SiICl2 (C2/m) / HSE06 / calculated E_g (direct) 4.58 eV
Sr2ZnTeO6 (C2/m, monoclinic) / HSE06 / calculated E_g (direct) 3.46 eV; vs experimental value: band gap 4.14 eV (powder, 298 K, diffuse reflectance)
barium zinc oxide (BaZnO2) (P3121, trigonal) / HSE06 / calculated E_g (direct) 4.00 eV
rubidium scandium telluride (RbSc5Te8) (C2/m, monoclinic) / HSE06 / calculated E_g (direct) 1.23 eV
magnesium manganese titanium oxide (MgMnTi2O6) (R3, rhombohedral) / HSE06 / calculated E_g (direct) 3.39 eV
ScBr2Cl (C2/m, monoclinic) / HSE06 / calculated E_g (direct) 4.14 eV
strontium zirconium selenide (Sr6ZrSe8) (Fm-3m, cubic) / r²SCAN+rVV10 / calculated E_g (direct) 2.24 eV
YS2 (C2/m) / HSE06 / calculated E_g (direct) 3.13 eV
AsSe2 (C2, monoclinic) / HSE06 / calculated E_g (direct) 1.89 eV
CaMgB2O5 (P21/c) / HSE06 / calculated E_g (direct) 7.36 eV
2H-CuScO2 / HSE06 / calculated E_g (direct) 3.75 eV; vs experimental value: CuScO2 (3-layer polytype, R-3m): optical gap 3.88 eV (powder, UV-vis absorption spectra)
skutterudite CeFe4P12 / r2SCAN / calculated E_g (direct) 0.60 eV / calculated energy gap including spin-orbit interaction 0.49 eV; vs experimental value: optical gap 0.23 eV (filled skutterudite, optical), band gap 0.15 eV (optical spectroscopy)
barium platinum sulfide (BaPt2S3) (P41212, tetragonal) / HSE06 / calculated E_g (direct) 2.28 eV / calculated energy gap including spin-orbit interaction 2.06 eV
pyrochlore Sc2Si2O7 (Fd-3m, cubic) / HSE06 / calculated E_g (direct) 5.75 eV
Cs-Ca-Bi compound CsCaBi (P4/nmm, tetragonal) / r2SCAN / calculated E_g (direct) 1.67 eV
trigonal Se (P3121) / HSE06 / calculated E_g (direct) 1.76 eV; vs experimental value: smallest direct gap 1.95 eV (at an unstated temperature)